Computed values

LiF (lithium fluoride) / AM05 / lattice parameter along the a axis 4.039 Å [observed: a = 4.018 Å]
CdSiO3 (cadmium metasilicate) (P2_1/c) / MS2 / lattice parameter along the a axis 6.981 Å / length of lattice vector b 7.274 Å / lattice parameter c 15.061 Å / β 94.96 ° [observed: a = 6.946, b = 7.256, c = 15.07 Å (on the paper's own axes)]
Cs2AgSbCl6 double perovskite (Fm-3m) / r²SCAN+D4 / lattice parameter along the a axis 10.665 Å [observed: a = 10.701 Å (powder X-ray diffraction)]
hexagonal close-packed lutecium / r²SCAN+D3 / lattice parameter along the a axis 3.453 Å / lattice parameter c 5.563 Å [observed: a = 3.52, c = 5.57 Å (hcp (A3))]
K2Sn2S5 (C2/c) / vdW-DF3-opt2 / lattice parameter along the a axis 11.070 Å / length of lattice vector b 7.689 Å / lattice parameter c 11.623 Å / β 107.92 °
spinel mercury chromium selenide / AM05 / lattice parameter along the a axis 10.716 Å [observed: a = 10.737 Å (cubic spinel, 300 K, X-ray diffraction)]
BaNiF4 (barium nickel tetrafluoride) (Cmc2_1) / r²SCAN+D4 / lattice parameter along the a axis 4.158 Å / length of lattice vector b 14.358 Å / lattice parameter c 5.770 Å [observed: a = 4.159, b = 14.492, c = 5.808 Å (296 K, diffraction, on the paper's own axes)]
zinc-blende HgSe (F-43m) / r²SCAN+rVV10 / lattice parameter along the a axis 6.144 Å [observed: a = 6.084 Å (cubic)]